With r²SCAN, we obtain for trigonal InGa<sub>2</sub>Al<sub>3</sub>N<sub>6</sub> [P3m1] an average electron effective mass of 0.27 m_e.

Calculations on orthorhombic Na<sub>2</sub>FBr [Pmmn] with PBE yield a mean atomic volume of 20.3 Å^3/atom.

Measurements on GaAs (F-43m) find a Poisson's ratio of 0.244 (isotropic average of measured elastic constants), a Knoop hardness of 750 kgf/mm² (300 K), a longitudinal speed of sound of 5150 m/s, a transverse speed of sound of 3.35 km/s (single crystal, 300 K, piezoelectrically active shear mode) and a Debye temperature of 344 K (cubic). With PBE, we obtain for ZB GaAs a ν<sub>H</sub> of 0.234, an empirical Vickers hardness estimate of 6.142 GPa, a longitudinal sound speed in the polycrystalline material of 4.802 km/s, a speed of sound (shear waves, polycrystal) of 2.831 km/s and a Θ<sub>D</sub> (elastic) of 325.3 K.

In the lab, SiO2 (P42/mnm) shows an optical gap of 8.75 eV (single crystal, 290 K, optical absorption threshold). Calculations on rutile-type SiO<sub>2</sub> with GW (G₀W₀@LDA) yield a calculated direct band gap of 7.665 eV.

Calculations on tetragonal GeZrSi<sub>2</sub>O<sub>8</sub> [I-4m2] with SevenNet-0 (machine-learned potential) yield a softest optical mode frequency at q = 0 (negative if unstable) of -113.1 1/cm.

Calculations on orthorhombic CdHgZnSe<sub>3</sub> [Imm2] with MACE-MPA-0 (machine-learned potential) yield a compression modulus of 45 GPa.

With PBE, we obtain for tetragonal InGaSeTe [P4/mmm] a DOS within ~0.2 eV of E<sub>F</sub> of 0.365 states/eV per atom and an avg. Fermi velocity v<sub>F</sub> of 8.552 10⁵ m/s.

With rev-vdW-DF2, we obtain for a sheet of AlN (-1.6% biaxial strain in its plane) a softest optical mode frequency at q = 0 (negative if unstable) of 406.1 1/cm.